Ba2Mg4Sb3As (Cm) | DFT (PBEsol) | theoretical band gap Eg 0.76 eV
body-centered tetragonal In, uniaxial strain ε = +2.4% along [100] | DFT (PBEsol) | theoretical band gap Eg 0.00 eV; vs expt.: unstrained In (I4/mmm): band gap = 0 eV (a metal, no gap)
LiC (Immm), +1.6% biaxial strain in the (001) plane, other dimensions held | WC | theoretical band gap Eg 3.10 eV
AlB2N2P (P3m1), (0001)-plane biaxial strain: -1% | DFT (PBE) | theoretical band gap Eg 0.00 eV